First-principles data

Calculations on zinc-blende InSb [F-43m] (+2% uniaxial strain along [001]) with PBE yield a strain energy Es of 1.382 meV atom⁻¹ and a uniaxial stress (+ tensile, − compressive) of 0.742 GPa.

Calculations on ordered Si1.5Ge1.5N4 [Pm, No. 6] ((001) plane strained biaxially by -1.2%) with PET-OMat-S (machine-learned potential) yield a volume per atom of 11 Å³/atom.

With PET-MAD-S 1.6 (machine-learned potential), we obtain for monoclinic WO3 [P2_1/c, No. 14] a volume per atom of 14 Å³/atom. Measurements on it find a volume of 13.22 Å³/atom (diffraction).

Calculations on ZrTi3N4 [Cmmm] with PBE yield an a of 6.147 angstrom, a b of 8.689 angstrom, a lattice constant c of 3.078 angstrom, a density of 5.876 g/cm^3 and a mean nearest-neighbour (NN) spacing of 2.148 angstrom.

With PBEsol, we obtain for K2MgFeF6 [C2/m] a total magnetic moment per atom of 0.4 μB per atom.

Calculations on ordered In0.8Ga0.2P [Imm2, No. 44] (under uniaxial strain of -3.6% in the [001] direction) with LAK yield an electron band mass of 0.13 mₑ.

With HSE06@PBE, we obtain for Au2 Cs1 I3 [Cmcm, No. 63] a theoretical E_gap of 2.4 eV.

Calculations on ordered Sn0.2Ge0.4Si0.4 [Cm, No. 8] ((001) plane strained biaxially by +1.5%) with GFN1-xTB (tight binding) yield a strain energy Es of 3.873 meV atom⁻¹ and a mean in-plane stress σ∥ (positive = tensile) of 1.657 GPa.

Calculations on ordered Rb1.5K1.5AuO [P-4m2, No. 115] (under uniaxial strain of +2.4% in the [110] direction) with SevenNet-l3i5 (machine-learned potential) yield a strain energy Es of 1.332 meV atom⁻¹ and a uniaxial stress (+ tensile, − compressive) of 0.546 GPa.

With LDA, we obtain for Cd1 In2 Se4 [Fd-3m, No. 227] (using the CdIn2S4 cell parameters) an electron band mass of 0.07 mₑ. When unstrained Cd1 In2 Se4 (α, P-42m) is measured, the electron mass is 0.15 m_e (300 K, thermoelectric power).

Calculations on ordered Mg0.5Zn0.5O [P3m1, No. 156] (ε = -2.25% along [11-20], all other strain components zero) with PBE yield an electron band mass of 0.28 mₑ.

Calculations on Cd3 In1 O6 Sc1 [R3m, No. 160] with SevenNet-l3i5 (machine-learned potential) yield a lowest Γ-point phonon frequency excluding acoustic modes (imaginary reported as negative) of -50.46 cm⁻¹.

Calculations on ordered Ge0.5Si0.5O2 [P321, No. 150] ((0001) plane strained biaxially by -1.6%) with r²SCAN yield a volume per atom of 16 Å³/atom.

Calculations on a 2D form of Bi1 Br6 V1 (uniaxially strained by +1% along a shortest lattice vector) with PBEsol (remark: doubtful: the gap is so narrow that the bands may be crossed or inverted) yield a theoretical E_gap of 0.1 eV.

With r²SCAN, we obtain for Mg3 S5 Se1 Zn3 [P3m1, No. 156] an electron band mass of 0.22 mₑ.

Calculations on Al1 In1 O6 Zn3 [R3m, No. 160] (P = 10 GPa) with PBEsol yield a volumetric change of -6.075 %.

Calculations on Hf1 Si1 [Cmmm, No. 65] (using the TiSi cell parameters) with r²SCAN yield a shear sound speed (polycrystalline) of 2.913 km/s and an elastic-constant Debye temperature TD of 399.1 K.

With LDA, we obtain for rock-salt AgCl [Fm-3m, No. 225] (under uniaxial strain of +3% in the [001] direction) (remark: without LO-TO splitting) a highest Γ-point phonon frequency of 146 cm⁻¹. In the lab, unstrained AgCl (Fm-3m) shows a highest zone-centre phonon of 119 cm⁻¹ (25 K, far-infrared reflection).

Calculations on N8 Pb1 Si5 [I-4, No. 82] with PBE yield a volume per atom of 11 Å³/atom.

With PBE+U, we obtain for Cs2 F6 Mn1 Zn1 [P4/mmm, No. 123] a total magnetic moment per atom of 0.0 μB per atom.

With MACE-MPA-0 (machine-learned potential), we obtain for In2 Mn1 Sn1 Te4 [I-42m, No. 121] ((001) plane strained biaxially by +0.8%) a volume per atom of 33 Å³/atom.

Calculations on Al2 Se3 [R3, No. 146] (+2.25% biaxial strain parallel to (0001), zero out-of-plane strain) with GLLB-SC yield a hole effective mass (harmonic mean over directions) of 1.601 mₑ.

Calculations on HfZr2Ti3N6 [P3m1] (+1% biaxial strain in the (11-20) plane) with PBE yield an average DOS within approximately ±0.4 eV of the Fermi level of 0.392 states/eV per atom, a strain energy Es of 3.323 meV atom⁻¹ and a mean in-plane stress σ∥ (positive = tensile) of 4.978 GPa.

Calculations on Hf1 Mo1 N5 Ti3 [R3m, No. 160] with PBE yield a volume per atom of 10 Å³/atom.

Calculations on Cu1 Mn1 P1 [P4/nmm, No. 129] with PBEsol yield a total magnetic moment per atom of 0.0 μB per atom.

Calculations on ordered Hf0.25Zr0.5Ti0.25O2 [Cmm2, No. 35] ((001) plane strained biaxially by +1.6%) with PBE yield a maximum first-shell bond length around hafnium of 2.142 angstrom and a strain perpendicular to the (001) plane of -0.922 %.

Calculations on PbSnSSe [Pmm2] (+1.5% shear strain between [010] and [100]) with PBEsol yield a lowest Γ-point phonon frequency excluding acoustic modes (imaginary reported as negative) of 33.71 cm⁻¹.

Calculations on Mo4S4SeTe3 [Pm] (-0.5% biaxial strain in the (001) plane) with PBE+D3(BJ) yield an electron band mass of 0.66 mₑ.

With HSE06, we obtain for As1 B3 N2 [P6_3/mmc, No. 194] (using the B3N2P cell parameters) a theoretical lowest direct band-gap energy E_dir of 0.255 eV.

With PBEsol, we obtain for Pd1 Ti2 Zn1 [P4/mmm, No. 123] a compression modulus of 147 GPa.

Calculations on MgB2Ge2 [Pnnm] with PBEsol yield a heat of formation of 0.3 eV per atom.

With vdW-DF-C09, we obtain for Mn1 O6 Rb1 V1 [Imma, No. 74] (remark: doubtful: it includes the strain energy of another functional's geometry) a heat of formation of -2.0 eV per atom.